Calculations on CaZn9Co2 [P6/mmm] with DFT (LDA) yield a DOS within ~0.4 eV of EF of 0.534 states/eV per atom. Calculations on TiV3O8 [P2/m, no. 10] with DFT-PBEsol yield a DOS within ~0.4 eV of EF of 0.458 states/eV per atom, a spin polarization near the Fermi level of 79.84 % and a maximum spin magnetic moment on a single atom of 1.133 Bohr magnetons. Calculations on ZrSi5C3Ge3 [Pm] (at 8 GPa) with DFT-PBEsol yield a DOS within ~0.4 eV of EF of 0.290 states/eV per atom. With DFT (r2SCAN), we obtain for ThFe4Al8 [I4/mmm] a DOS within ~0.4 eV of EF of 0.499 states/eV per atom, a spin polarization near the Fermi level of -36.43 % and a maximum spin magnetic moment on a single atom of 1.913 Bohr magnetons. Experimentally, it has an ordered moment of 1 μB (powder, for Fe, 1.5 K, neutron diffraction).